MoRu3 (space group P-6m2) | DFT-r2SCAN | electrical resistivity at 300 K 17.9 μΩ·cm
BAsO4 (space group I-4), on the lattice of BPO4 | DFT-PBEsol (remark: without LO-TO splitting) | top zone-centre optical mode 949 cm-1
B2 TiOs | DFT-PBE | electronic DOS in a window of about ±0.2 eV centered on the Fermi energy 0.193 states/eV per atom | ⟨v<sub>F</sub>⟩ 7.428 10⁵ m/s
3C-carborundum, (001)-plane biaxial strain: -1.2% | DFT (LDA) (remark: doubtful) | harmonic mean of the directional hole effective masses 0.511 m0; vs expt.: unstrained SiC (3C, F-43m): hole mass = 0.45 m_e
rock-salt NaF (space group Fm-3m), at 4.5 GPa | DFT-PBEsol (remark: without LO-TO splitting) | top zone-centre optical mode 292 cm-1; vs expt.: NaF (Fm-3m) at ambient pressure: highest zone-centre phonon = 250.5 cm⁻¹
orthorhombic caesium peroxide (space group Immm, orthorhombic), (001)-plane biaxial strain: +1.2% | DFT-r2SCAN | unit-cell parameter a 4.383 angstrom | lattice parameter b 6.538 angstrom | c-axis length 7.514 angstrom | ρ 4.594 g/cm³ | mean nearest-neighbour (NN) spacing 2.238 angstrom | shortest bond length from O to its first coordination sphere 1.512 angstrom; vs expt.: CsO (Immm): a = 4.322, b = 6.43, c = 7.517 Å (diffraction, on the paper's own axes); unstrained CsO (Immm): density = 4.74 g/cm³ (powder, X-ray density)
VWCP (space group R3m) | PET-MAD-S 1.6 (machine-learned potential) | bulk elastic modulus 244 GPa
B2 ScRu | DFT-PBEsol (remark: without LO-TO splitting) | top zone-centre optical mode 220 cm-1
cubic Laves phase ZrZn<sub>2</sub>, -3% uniaxial strain parallel to [001] | DFT-PBEsol | electronic DOS in a window of about ±0.2 eV centered on the Fermi energy 1.203 states/eV per atom | Drude plasma energy ħω_p averaged over directions 3.754 eV | intraband plasma energy for polarisation parallel to the basal plane 3.765 eV | c-axis Drude plasma frequency 3.730 eV | orientationally averaged ρλ figure of merit 9.677 10⁻¹⁶ Ω m² | ρλ perpendicular to the c-axis 9.578 10⁻¹⁶ Ω m²
rock-salt SrSe (space group Fm-3m) | GW (G₀W₀@PBE) | theoretical E<sub>gap</sub> 3.47 eV; vs expt.: band gap = 3.81 eV (NaCl type, single crystal, 2 K, indirect, X conduction band to Gamma valence band)
rhombohedral ordered Sc<sub>0.5</sub>Al<sub>0.5</sub>N (space group R3m, rhombohedral) | DFT-PBEsol | lowest q = 0 optical phonon frequency ν<sub>opt</sub> (minus sign if imaginary) 161.6 cm-1 | κ<sub>l</sub>,avg (300 K) 77.63 W m-1 K-1 | κ<sub>ph</sub>(300 K) perpendicular to the c axis 91.06 W m-1 K-1 | lattice contribution to the c-axis thermal conductivity at 300 K 50.78 W m-1 K-1 | direction-averaged lattice contribution to the thermal conductivity at 300 K with every element isotopically pure 77.69 W m-1 K-1
α-CsCl (space group Pm-3m) | DFT-PBEsol (remark: without LO-TO splitting) | top zone-centre optical mode 93 cm-1; vs expt.: CsCl (Pm-3m): highest zone-centre phonon = 101 cm⁻¹ (film, far-infrared transmission)